DFT results

formula, space group, case, functional, result, expt.
Bi3SbTe6, Pm, "sheet, 1 layer", HSE06@PBE, conduction band minimum below the vacuum level 4.18 eV, -
trigonal TiMoS2Se2, No. 156, -, r2SCAN+D3(BJ), density of states N(E) averaged over approximately EF ± 0.4 eV 0.272 states/eV per atom, -
rhombohedral TiNbC2, No. 166, -, rSCAN, density of states N(E) averaged over approximately EF ± 0.2 eV 0.296 states/eV per atom; average vF 6.628 10⁵ m/s, -
Ga4AlAs5, I-4, "(100) surface, 18.2 Å film", DFT-PBE, specific surface energy 0.88 J/m^2, -
orthorhombic LuRuB4, No. 55, "(010) facet, 5.7 Å thin film", DFT-PBE, average distance from each atom to its closest neighbor 1.923 Å; film thickness measured between the outermost atomic centers 4.171 Å; shortest interatomic distance d_min 1.694 Å, -
SrSi2, P4332, -, DFT-PBEsol, average volume per atom 22.7 Å3/atom, volume 23.26 Å³/atom (diffraction)
zinc-blende gallium monophosphide, -, "(110) facet, 15.4 Å thin film", WC, E_vac − E_VBM 5.33 eV, "ionisation energy 5.98 eV (single crystal, (110) face, 1x1 surface)"
MnCrIr6Si8, R3, -, PET-OMat-S (machine-learned potential), isotropic shear modulus μ (Hill approximation) 48.52 GPa; Hill-averaged Young's modulus 130.1 GPa; c11 249.9 GPa; c12 96.62 GPa; c13 68.56 GPa; c33 258.8 GPa, -